| Crystal | Symmetry | Case | Theory | Result | observed |
|---|---|---|---|---|---|
| r-BN | R3m | at 3 GPa | r²SCAN+rVV10 | a 2.496 angstrom; cell parameter along the c axis 9.170 angstrom; density 2.499 g/cc; average nearest-neighbor distance 1.441 angstrom; shortest N–X distance (X in the first shell) 1.441 angstrom; distance from N to its farthest first-shell neighbor 1.441 angstrom | BN (r-BN, R3m) at ambient pressure: a = 2.504, c = 10.01 Å; BN (rhombohedral, R3m) at ambient pressure: density 2.25 g/cm³ |
| tetragonal RhMoZrHf | No. 99 | at 9 gigapascals | r²SCAN | a 3.239 angstrom; cell parameter along the c axis 6.489 angstrom; density 11.43 g/cc; average nearest-neighbor distance 2.800 angstrom; shortest Zr–X distance (X in the first shell) 2.806 angstrom; distance from Zr to its farthest first-shell neighbor 2.821 angstrom | - |
| Sb2S2Se | R-3m | at 4.5 GPa | r²SCAN+D3(BJ) | a 3.860 angstrom; cell parameter along the c axis 26.74 angstrom; density 5.582 g/cc; average nearest-neighbor distance 2.694 angstrom; shortest Se–X distance (X in the first shell) 2.922 angstrom; distance from Se to its farthest first-shell neighbor 2.922 angstrom | - |
| monoclinic HfSeHI | No. 8 | - | HSE06+D3 | a 3.634 angstrom; cell parameter along the c axis 21.35 angstrom; density 7.863 g/cc; average nearest-neighbor distance 2.436 angstrom; average distance from Se to its 6 nearest neighbors 2.716 angstrom | - |
| triclinic GaPOS3 | No. 1 | - | r²SCAN | a 5.265 angstrom; unit-cell edge length b 5.624 angstrom; cell parameter along the c axis 5.679 angstrom; density 2.794 g/cc; average nearest-neighbor distance 1.855 angstrom; shortest S–X distance (X in the first shell) 2.043 angstrom | - |
| delafossite CuYO2 | No. 166 | +2.4% equibiaxial strain in (0001) | PBEsol | a 3.596 angstrom; cell parameter along the c axis 16.67 angstrom; density 4.922 g/cc; average nearest-neighbor distance 1.926 angstrom; shortest Cu–X distance (X in the first shell) 1.803 angstrom; distance from Cu to its farthest first-shell neighbor 1.803 angstrom | unstrained CuYO2 (delafossite, R-3m): a = 3.533, c = 17.136 Å |
| orthorhombic SnSrO3 | No. 63 | [100] axis strained uniaxially by -1.6% | r²SCAN | a 3.136 angstrom; unit-cell edge length b 10.82 angstrom; cell parameter along the c axis 7.715 angstrom; density 6.450 g/cc; average nearest-neighbor distance 2.163 angstrom; shortest Sr–X distance (X in the first shell) 2.485 angstrom | unstrained SnSrO3 (orthorhombic, Pnma): density 6.56 g/cm³ (powder, X-ray density) |
| hexagonal LaKO2 | No. 194 | - | r²SCAN | a 3.706 angstrom; cell parameter along the c axis 12.55 angstrom; density 4.670 g/cc; average nearest-neighbor distance 2.563 angstrom | LaKO2 (α-NaFeO2 type, R-3m): density 4.68 g/cm³ (powder, directly measured, not X-ray density) |
| tetragonal ordered K0.5Na0.5MgP | No. 99 | - | r²SCAN | a 4.381 angstrom; cell parameter along the c axis 7.285 angstrom; density 2.050 g/cc; average nearest-neighbor distance 2.817 angstrom; average distance from Mg to its 4 nearest neighbors 2.612 angstrom | - |
| tetragonal BiIn4Sb3 | No. 107 | at 1.5 gigapascals | r²SCAN | a 6.793 angstrom; cell parameter along the c axis 10.03 angstrom; density 7.418 g/cc; average nearest-neighbor distance 2.985 angstrom; shortest Sb–X distance (X in the first shell) 2.975 angstrom; distance from Sb to its farthest first-shell neighbor 2.982 angstrom | - |
| rhombohedral SiCl3 | No. 148 | - | HSE06+D3 | a 6.417 angstrom; cell parameter along the c axis 21.26 angstrom; density 1.767 g/cc; average nearest-neighbor distance 2.028 angstrom; shortest Si–X distance (X in the first shell) 2.028 angstrom; distance from Si to its farthest first-shell neighbor 2.028 angstrom | - |
| orthorhombic Nb2MgO6 | No. 60 | - | r²SCAN | a 14.22 angstrom; unit-cell edge length b 5.716 angstrom; cell parameter along the c axis 5.028 angstrom; density 4.975 g/cc; average nearest-neighbor distance 1.891 angstrom; shortest interatomic distance involving Nb 1.803 angstrom | a = 14.188, b = 5.7, c = 5.033 Å (diffraction, on the paper's own axes), density 4.99 g/cm³ (magnocolumbite) |
| monoclinic BiRb2SbO4 | No. 5 | [100] axis strained uniaxially by +1.5% | r²SCAN | a 8.194 angstrom; unit-cell edge length b 8.637 angstrom; cell parameter along the c axis 5.804 angstrom; density 5.530 g/cc; average nearest-neighbor distance 2.225 angstrom; shortest Bi–X distance (X in the first shell) 2.087 angstrom | - |
| tetragonal CuAlN | No. 129 | at 12 gigapascals | r²SCAN | a 2.726 angstrom; cell parameter along the c axis 7.595 angstrom; density 6.152 g/cc; average nearest-neighbor distance 1.970 angstrom; average Al-site bond length (5 nearest neighbors) 1.955 angstrom | - |
| trigonal ordered MoS0.25Te1.75 | No. 156 | - | rVV10 | a 3.549 angstrom; cell parameter along the c axis 27.99 angstrom; density 7.119 g/cc; average nearest-neighbor distance 2.715 angstrom | - |
| monoclinic Nb2Ba2O7 | No. 12 | - | r²SCAN | a 8.001 angstrom; unit-cell edge length b 10.50 angstrom; cell parameter along the c axis 5.454 angstrom; density 4.233 g/cc; average nearest-neighbor distance 1.992 angstrom; ∠(a, c) of the conventional cell 101.4 ° | - |